| formula | space group | system | theory | result | experiment |
|---|---|---|---|---|---|
| ThBrF3 | Pnma | - | HSE06 | theoretical direct gap E_g^dir 5.09 eV | - |
| MoS2: monolayer MoS2 with 1 C added and 2 S removed, structure 62d5f8 | - | - | Our DFT code (PBEsol) | total energy change from the initial state -1.07 eV | - |
| NbNi2Si2 | I4/mmm | - | r2SCAN | theoretical VBM–CBM gap 0.00 eV | - |
| CdGe₂I₆(21̄1̄2) slab | P3̄1m | - | r2SCAN+D4 | surface energy γ 0.17 J m⁻² | - |
| ThRuAl | P-62m | (11-21) surface | r2SCAN | surface energy γ 1.37 J m⁻² | - |
| RbKBi₂O₆ | R3̄ | - | r2SCAN | D_calc 5.98 g/cm^3; energy relative to competing phases 0 meV/atom; crystal binding energy relative to isolated atoms 3.60 eV/atom | - |
| Th₂H(NH₂)N₂ | Cm | - | r2SCAN+rVV10 | E_form -1.21 eV/atom | - |
| Ga₂Te₂Se(0 1 0) slab | Imm2 | - | HSE06, with the vacuum from r2SCAN+rVV10 | ionization energy (HSE06) 5.82 eV; HSE06 electron affinity 4.08 eV | - |
| MnP-type IrSi | Pnma | - | r2SCAN | E_form -0.73 eV/atom | formation enthalpy = -128.8 kJ/mol (powder, high-temperature direct synthesis calorimetry) |
| UO2(O2) | I4/mmm | (001) surface | r2SCAN+rVV10 | ionization potential (semilocal DFT) 8.24 eV; semilocal electron affinity χ = E_vac − E_C 7.46 eV | - |
| 4H-SiC crystal grown at 1970 °C (anion share 1) with Al incorporated at 10^19.5 cm⁻³ | - | - | Our DFT code (r2SCAN) | log10 p (cm^-3) 18.75; log10(compensating charge concentration [cm^-3]) 13.85; log₁₀(solubility/cm⁻³) 20.44; chemical-potential supersaturation -0.864 eV | - |
| K₂BaPo₂ | P3̄m1 | - | r2SCAN+rVV10 | net spin moment 0.00 μ_B/atom | - |
| (NO₂)ClO₄ | C2/c | - | r2SCAN | D_calc 2.26 g/cm^3; energy relative to competing phases 135 meV/atom; crystal binding energy relative to isolated atoms 2.85 eV/atom | density = 2.22 g/cm³ (solid, given as specific gravity) |
| Y₂O₃ with a vacant four-coordinated site next to zirconium and aluminum under Δμ(O) = −4 eV conditions | - | - | Our DFT code (r2SCAN, Freysoldt) | thermal depth of the first trapped electron 2.21 eV; relaxation energy for the first trapped electron 0.981 eV; U parameter of the defect centre 0.840 eV | - |
| SnSe grown at 550 °C (anion share 1) with Na at a doping level of 10^19.6 cm⁻³ | - | - | VASP (PBEsol with hybrid band edges) | log10 p (cm^-3) 19.64; thermal ionisation energy of the acceptor 0.00163 eV; log10(compensating charge concentration [cm^-3]) 15.09; chemical-potential supersaturation -0.209 eV | - |
| LiYF₄ | P4/nbm | - | r2SCAN | E_form -4.05 eV/atom | - |